Computed values

Pb2MgF6 (space group #15) was studied in HSE06 hybrid DFT, where its volume equals 14 A^3/atom. ClF (space group P1) (no spin) was studied in r2SCAN+rVV10, where its formation energy equals -0.4 eV/atom. SrFe2OS2 (space group #59) was studied in r2SCAN meta-GGA, where its maximum magnetic moment on an individual atom equals 2.93 μ_B, its volume magnetization μ_0M equals 0.00 T and its lowest energy among non-FM spin configurations, referenced to FM equals -75 meV per magnetic atom. In experiments on SrFe2OS2 (Pmmn), the ordered moment is 3.31 μB (for Fe, 10 K, neutron powder diffraction). Within r2SCAN+U, Ra2VNF6 (space group Cmmm) is found to have a formation energy of -3.3 eV/atom. Within r2SCAN meta-GGA, TmAgPb (space group #189) is found to have a volume of 24 A^3/atom. Cs2Ca2BrCl5 (space group #83) was studied in HSE06 hybrid DFT, where its calculated VBM–CBM gap equals 6.6 eV. Within HSE06 hybrid DFT, SbAs2Se3Cl3 (space group #157) is found to have a calculated VBM–CBM gap of 2.4 eV. Within r2SCAN+D4, P3H5F10 (space group #1) is found to have a formation energy of -1.9 eV/atom.